ScMn6Ge6 (P6/mmm): theory against experiment

### Lattice constant a
| source | value | notes |
|---|---|---|
| DFT-r2SCAN | 5.105 Å | calculated |
| DFT-PBE | 5.124 Å | calculated |
| experiment | 5.168 Å | 1.5 K, neutron powder diffraction |

### Volume
| source | value | notes |
|---|---|---|
| DFT (LDA) | 13.23 Å³/atom | calculated |
| PET-OMat-S (machine-learned potential) | 14.17 Å³/atom | calculated |
| DFT-PBE | 14.16 Å³/atom | calculated |
| MACE-MPA-0 (machine-learned potential) | 14.19 Å³/atom | calculated |
| DFT-r2SCAN | 14.15 Å³/atom | calculated |
| experiment | 14.33 Å³/atom | diffraction |

### Lattice constant c
| source | value | notes |
|---|---|---|
| DFT-PBE | 8.101 Å | calculated |
| DFT-r2SCAN | 8.121 Å | calculated |
| experiment | 8.09 Å | 1.5 K, neutron powder diffraction |